PBE run on Si2P2O (#36) finished: average volume per atom = 19.0 Å3/atom
SevenNet-0 (machine-learned potential) run on LaCeNi5Cu5 (Amm2) finished: average volume per atom = 14.6 Å3/atom
PBEsol run on La2OSe2 (#14) finished: average volume per atom = 23.8 Å3/atom
PBEsol run on In4Ga4As6SbP (Pm) finished: average volume per atom = 25.8 Å3/atom
r2SCAN run on InGaAlAs3 (Pm) finished: average volume per atom = 24.6 Å3/atom
MACE-MPA-0 (machine-learned potential) run on ordered AlP0.5As0.5 (#26) finished: average volume per atom = 22.1 Å3/atom
PBE run on rock-salt PbSe (Fm-3m) finished: average volume per atom = 30.1 Å3/atom [expt.: volume 28.67 Å³/atom (298 K, diffraction)]
PBEsol run on YIn2Cu3O6 (#12) finished: average volume per atom = 14.2 Å3/atom
PBE run on CuZnS2 (#156) finished: average volume per atom = 19.4 Å3/atom
PBEsol run on TaNb2V3N6 (Amm2) finished: average volume per atom = 9.4 Å3/atom
PBE+D3(BJ) run on In6Ga6Te2SSe9 (#157) finished: average volume per atom = 27.8 Å3/atom
Stillinger-Weber (force field) run on CdHg5Se6 (Pm) finished: average volume per atom = 28.1 Å3/atom